| Formula | Space group | System | Functional | Volume [Å³/atom] | expt. |
|---|---|---|---|---|---|
| Pd | Fm-3m | - | EAM (force field) | 15 | volume 14.71 Å³/atom (diffraction) |
| bcc tin | - | - | r²SCAN | 27 | Sn (I41/amd): volume 27.06 Å³/atom (298 K, diffraction) |
| LiAlGe | #216 | - | SCAN | 18 | volume 17.81 Å³/atom (293 K, diffraction) |
| Cd2SSe | #115 | -0.8% biaxial strain in the (001) plane | MACE-MPA-0 (machine-learned potential) | 28 | - |